Task: estimate the DFT (r2SCAN) result for AuIn2 (Fm-3m) (-1.6% uniaxial strain along [111]).
Answer: calculated electronic band gap 0.00 eV
When unstrained AuIn2 (Fm-3m) is measured, the band gap is 0 eV (a metal, no gap).

Q: What does hybrid DFT (HSE06) give for KAsF4 (C2) (+1.5% (001) biaxial strain)?
A: The calculated electronic band gap is 6.28 eV.

Q: What does TPSS give for Ba4SbTe2I (I4/mmm)?
A: The calculated electronic band gap is 0.72 eV.

Task: estimate the DFT (r2SCAN) result for MgBePb2As4 (I-4) (remark: doubtful: the gap is so narrow that the bands may be crossed or inverted).
Answer: calculated electronic band gap 0.06 eV

Task: estimate the vdW-DF-cx result for Sr2LuFeO6 (Fm-3m) (remark: not the ground state).
Answer: calculated electronic band gap 0.19 eV

Task: estimate the SCAN result for V5Zn (Cmmm).
Answer: calculated electronic band gap 0.00 eV

Q: What does hybrid DFT (HSE06) give for NaMg2InSe3S (Cm)?
A: The calculated electronic band gap is 3.07 eV.

Task: estimate the DFT (r2SCAN) result for Sr2AlTaO6 (C2/m) (remark: doubtful).
Answer: calculated electronic band gap 4.11 eV

Q: What does HSE12s give for Rb2TiBr4Cl2 (I4/mmm)?
A: The calculated electronic band gap is 2.77 eV.

Task: estimate the hybrid DFT (HSE06) result for CsLiPdF6 (P312).
Answer: calculated electronic band gap 4.69 eV

Q: What does hybrid DFT (HSE06) give for rock-salt TiN (Fm-3m) (+1.5% biaxial strain in the (001) plane)?
A: The calculated electronic band gap is 0.00 eV.
Measurements on unstrained TiN (rock-salt (B1), Fm-3m) find a band gap of 0 eV (a metal, no gap).

Task: estimate the hybrid DFT (HSE06) result for SnW2Se6 (C2/m).
Answer: calculated electronic band gap 0.00 eV

Q: What does optB88-vdW give for IrOI2 (Immm)?
A: The calculated electronic band gap is 0.00 eV.

Task: estimate the DSH result for Na2AgAsSe4 (I-4) (on the lattice of Na2AgAsS4).
Answer: calculated electronic band gap 1.65 eV

Task: estimate the hybrid DFT (HSE06) result for Au3AgNi2 (P4/mmm) (remark: doubtful: the cell isn't fully relaxed).
Answer: calculated electronic band gap 0.00 eV

Q: What does AM05 give for BaAuSn3 (I4mm)?
A: The calculated electronic band gap is 0.00 eV.

Q: What does rev-vdW-DF2 give for ordered Cd0.125Mg0.875S0.625Se0.375 (P3m1)?
A: The calculated electronic band gap is 2.21 eV.

Q: What does DSH give for Sr6S5Se (C2/m) (+2.25% equibiaxial strain in (001), other strain components zero)?
A: The calculated electronic band gap is 4.29 eV.

Task: estimate the hybrid DFT (HSE06) result for Ba2Pb2SbSe2Br (I4/mmm).
Answer: calculated electronic band gap 0.80 eV

Task: estimate the vdW-DF-C09 result for Mg2NiPd (Fm-3m).
Answer: calculated electronic band gap 0.00 eV

Q: What does hybrid DFT (HSE06) give for In3NAs2 (P3m1) (-3% uniaxial strain along [0001])?
A: The calculated electronic band gap is 0.00 eV.

Q: What does DD-r²SCANH give for ordered Mo0.75W0.25O3 (Cm)?
A: The calculated electronic band gap is 2.92 eV.

Task: estimate the hybrid DFT (HSE06) result for ordered In0.6Al0.4P0.6As0.4 (Imm2) (-2% (001) biaxial strain).
Answer: calculated electronic band gap 1.62 eV

Task: estimate the HSEsol result for Hf3In2Al (P4/mmm).
Answer: calculated electronic band gap 0.00 eV

Q: What does hybrid DFT (HSE06) give for CaAu5Zn (I-4m2)?
A: The calculated electronic band gap is 0.00 eV.

Q: What does hybrid DFT (HSE06) give for CaPdSn (P4/nmm)?
A: The calculated electronic band gap is 0.00 eV.

Task: estimate the HISS+SOC result for CuZnBi (Cmcm).
Answer: calculated electronic band gap 0.00 eV

Task: estimate the DD-PBE0 result for SrB2SiO6 (R-3) (same cell size and shape as CaB2SiO6).
Answer: calculated electronic band gap 9.37 eV

Task: estimate the DFT (r2SCAN) result for CdAgBi (P6_3mc).
Answer: calculated electronic band gap 0.00 eV

Task: estimate the DFT-PBEsol result for Ba2NiSi3 (Pmm2).
Answer: calculated electronic band gap 0.00 eV

Task: estimate the HSE06+D3(BJ) result for SnP (R-3m) (remark: doubtful).
Answer: calculated electronic band gap 0.25 eV

Q: What does GLLB-SC give for MgV2O6 (C2/m) (-0.8% (010) biaxial strain)?
A: The calculated electronic band gap is 4.39 eV.